First-principles data

compound; symmetry; case; functional; result; experiment
rhombohedral rubidium niobium oxide (RbNbO3); #160; -; DFT (r2SCAN); volume 13.7 Å³ per atom; RbNbO3 (P-1): volume 17.24 Å³/atom (diffraction)
tetragonal hafnium telluride (Hf3Te2); #139; -1.2% isotropic strain within the (001) plane; HSE12; computed band gap 0.00 eV; -